r2SCAN+D3(BJ) predicts that CdSiN2 (P-6m2, No. 187) has a volume of 13 Å³ per atom.

GGA-PBE predicts that Cs2TiGe3O9 (P6_3/m, No. 176) ((0001) biaxial strain, ε = -0.75%) has a volume of 16 Å³ per atom. In the lab, unstrained Cs2TiGe3O9 (P63/m) shows a volume of 15.46 Å³/atom (diffraction).